Computed values

Q: What does DFT-PBE give for Al2In7Ni6 (R3)?
A: The volume per atom is 17.4 Å^3/atom.

Q: What does DFT-r2SCAN give for Cd6Te3SSe2 (Cm)?
A: The volume per atom is 31.3 Å^3/atom.

Q: What does SevenNet-l3i5 (machine-learned potential) give for HfRe6V2Zr3 (P3m1)?
A: The volume per atom is 17.4 Å^3/atom.

Q: What does DFT-PBE give for V2WGe6 (C222)?
A: The volume per atom is 15.1 Å^3/atom.

Q: What does DFT-PBEsol give for GeMgO6SnZn (R3)?
A: The volume per atom is 10.6 Å^3/atom.

Task: estimate the PET-OMat-S (machine-learned potential) result for AlAs2GaIn2P2 (C2).
Answer: volume per atom 24.9 Å^3/atom

Q: What does vdW-DF-cx give for ordered Mg0.5Zn0.5O (P4/mmm)?
A: The volume per atom is 9.8 Å^3/atom.

Task: estimate the DFT-PBEsol result for O3SSr (P21/m).
Answer: volume per atom 13.9 Å^3/atom

Q: What does DFT (LDA) give for NbW2 (P-3m1)?
A: The volume per atom is 16.0 Å^3/atom.

Task: estimate the DFT-PBEsol result for Hf2O8SiSn (I-4m2).
Answer: volume per atom 11.9 Å^3/atom

Q: What does MACE-MPA-0 (machine-learned potential) give for GeMoSi (Pnma)?
A: The volume per atom is 15.0 Å^3/atom.

Task: estimate the DFT-r2SCAN result for In6P2SbAs3 (Pm).
Answer: volume per atom 28.6 Å^3/atom

Task: estimate the DFT-r2SCAN result for BaPbO3 (Imma).
Answer: volume per atom 15.8 Å^3/atom
Experimentally, it has a volume of 15.44 Å³/atom (diffraction).

Q: What does PET-OMat-S (machine-learned potential) give for Cd3S4TeZn2 (I-4m2)?
A: The volume per atom is 25.4 Å^3/atom.

Q: What does MACE-MPA-0 (machine-learned potential) give for Pb3SnTe4 (P4/mmm)?
A: The volume per atom is 34.8 Å^3/atom.

Task: estimate the DFT-PBEsol result for BiLaOSe2 (P4/nmm).
Answer: volume per atom 24.5 Å^3/atom

Task: estimate the DFT-PBE result for Cd2O8SSe (Amm2).
Answer: volume per atom 14.5 Å^3/atom

Q: What does DFT-PBE give for LuO7Si2Y (C2)?
A: The volume per atom is 13.0 Å^3/atom.

Q: What does DFT-PBE give for NbW (Pm)?
A: The volume per atom is 17.0 Å^3/atom.

Q: What does DFT-PBEsol give for ZnSnN2 (P3m1)?
A: The volume per atom is 13.4 Å^3/atom.

Q: What does DFT-PBE give for SnSi5Ge5C (Cm)?
A: The volume per atom is 21.0 Å^3/atom.

Q: What does SevenNet-0+D3(BJ) (machine-learned potential) give for ordered InSe0.5S0.5 (R3m)?
A: The volume per atom is 27.7 Å^3/atom.

Q: What does MACE-MPA-0 (machine-learned potential) give for Al4LaO12Y3 (Im-3m)?
A: The volume per atom is 10.5 Å^3/atom.

Task: estimate the MACE-MPA-0 (machine-learned potential) result for TaWGe4 (Cmmm).
Answer: volume per atom 15.9 Å^3/atom